{"formula": "Ba₄GeP", "sg": "P4/mmm, no. 123", "case": "As_P defect, substitution level 1/4", "xc": "HSE12s", "DOS near E_F (about ±0.4 eV) [states/eV per atom]": 0.492}
{"formula": "TlSe-type In₀.₅Ga₀.₅Se", "sg": "I4/mcm, no. 140", "xc": "r2SCAN+SOC", "DOS near E_F (about ±0.4 eV) [states/eV per atom]": 0.121}
{"formula": "DyCoIn₅", "sg": "P4/mmm, no. 123", "case": "Mg_In defect (12-fold site), substitution level 1/20", "xc": "HSEsol", "DOS near E_F (about ±0.4 eV) [states/eV per atom]": 0.330, "spin polarisation of the electronic states near the Fermi level [%]": 0.05, "total spin magnetic moment of the cell [Bohr magnetons]": 25.36, "maximum spin magnetic moment on a single atom [Bohr magnetons]": 5.095}
{"formula": "Zr₄CoPd", "sg": "P4/mcc, no. 124", "case": "neutral Va_Pd defect, periodic cell with 24 atoms", "xc": "optPBE-vdW", "DOS near E_F (about ±0.4 eV) [states/eV per atom]": 1.220}
{"formula": "TaSiTe", "sg": "P4/nmm, no. 129", "case": "neutral Si_Te defect, periodic cell with 24 atoms", "xc": "LDA", "DOS near E_F (about ±0.4 eV) [states/eV per atom]": 0.448}
{"formula": "Fe₇Co₅Ni₂", "sg": "P4/mmm, no. 123", "case": "Pt_Fe defect (site 4 of 4), Pt doping level: 14.3%", "xc": "LDA", "DOS near E_F (about ±0.4 eV) [states/eV per atom]": 1.098, "spin polarisation of the electronic states near the Fermi level [%]": -61.40, "total spin magnetic moment of the cell [Bohr magnetons]": 26.38, "maximum spin magnetic moment on a single atom [Bohr magnetons]": 2.701}
{"formula": "AlB2-type CrB2", "sg": "P6/mmm", "xc": "HISS", "DOS near E_F (about ±0.4 eV) [states/eV per atom]": 0.169, "spin polarisation of the electronic states near the Fermi level [%]": 7.59, "maximum spin magnetic moment on a single atom [Bohr magnetons]": 2.582, "observed": "ordered moment = 0.5 μB (hexagonal C32 (AlB2-type), single crystal, for Cr, neutron scattering)"}
{"formula": "GaAlNAs", "sg": "Cm, no. 8", "xc": "r2SCAN", "DOS near E_F (about ±0.4 eV) [states/eV per atom]": 0.048}
{"formula": "Co₂Al₅", "sg": "P6₃/mmc, no. 194", "case": "Cd_Al defect (next to 10 Al and 3 Co), substitution level 1/20", "xc": "SOGGA", "DOS near E_F (about ±0.4 eV) [states/eV per atom]": 0.376}
{"formula": "YV₆Sn₆", "sg": "P6/mmm, no. 191", "case": "In_Sn defect (6-fold site), In doping level: 5.56%", "xc": "HSE06", "DOS near E_F (about ±0.4 eV) [states/eV per atom]": 0.382}
{"formula": "La₃Pd₂Si₂N₃", "sg": "I4/mmm, no. 139", "case": "Ga_Si defect, substitution level 1/10", "xc": "r2SCAN", "DOS near E_F (about ±0.4 eV) [states/eV per atom]": 0.320}
{"formula": "Zr₂IrCo", "sg": "R3̄m, no. 166", "xc": "GAM", "DOS near E_F (about ±0.4 eV) [states/eV per atom]": 0.663, "maximum spin magnetic moment on a single atom [Bohr magnetons]": 1.510}
{"formula": "ZrCuGa", "sg": "F-43m", "case": "Ti substituting for Zr, 1 in 8", "xc": "r2SCAN", "DOS near E_F (about ±0.4 eV) [states/eV per atom]": 0.202}
{"formula": "Ba₂AgB₂O₆", "sg": "C2/m, no. 12", "case": "Ge_B defect, substitution level 1/6", "xc": "r2SCAN+SOC", "remark": "doubtful: the average over energy may be far from the value at the Fermi level itself, and can even change the other way", "DOS near E_F (about ±0.4 eV) [states/eV per atom]": 0.127}
{"formula": "CoNi₂Sn₄", "sg": "R3̄m, no. 166", "xc": "mTASK", "DOS near E_F (about ±0.4 eV) [states/eV per atom]": 0.486}
{"formula": "ZrNbTi₆Si₈", "sg": "P2/m, no. 10", "case": "neutral Va_Ti defect (site 4 of 4), periodic cell with 32 atoms", "xc": "rev-vdW-DF2", "DOS near E_F (about ±0.4 eV) [states/eV per atom]": 0.616}
{"formula": "CuTiGe", "sg": "Pnma, no. 62", "xc": "r2SCAN+SOC", "DOS near E_F (about ±0.4 eV) [states/eV per atom]": 0.588}
{"formula": "Nb₂Mo₃Si₁₀", "sg": "Fmmm, no. 69", "case": "neutral Mo_Nb defect, periodic cell with 45 atoms", "xc": "HSE06", "DOS near E_F (about ±0.4 eV) [states/eV per atom]": 0.201}
{"formula": "Y6GaSn2", "sg": "P-62m", "case": "neutral Ga-on-Sn antisite, 27-atom cell", "xc": "SOGGA11", "DOS near E_F (about ±0.4 eV) [states/eV per atom]": 1.305}
{"formula": "Hf₄RhAu", "sg": "P4/mmm, no. 123", "case": "Y_Hf defect (13-fold site), substitution level 1/16", "xc": "PBEsol", "DOS near E_F (about ±0.4 eV) [states/eV per atom]": 0.691}
{"formula": "WSi₄C₅", "sg": "R3m, no. 160", "xc": "HSE06", "remark": "doubtful: the cell's symmetry or starting geometry may have kept it from a lower structure", "DOS near E_F (about ±0.4 eV) [states/eV per atom]": 0.181}
{"formula": "Ca₂ScPd₄Ge₃", "sg": "P4̄m2, no. 115", "xc": "PBEsol", "DOS near E_F (about ±0.4 eV) [states/eV per atom]": 0.584}
{"formula": "Mg₄La₂IrCu", "sg": "Amm2, no. 38", "case": "neutral Irᵢ defect, periodic cell with 24 atoms", "xc": "r2SCAN", "DOS near E_F (about ±0.4 eV) [states/eV per atom]": 0.529}
{"formula": "NbV₂Ga₂", "sg": "P4/mbm, no. 127", "case": "neutral vanadium on the Nb site, periodic cell with 30 atoms", "xc": "r2SCAN", "DOS near E_F (about ±0.4 eV) [states/eV per atom]": 0.574}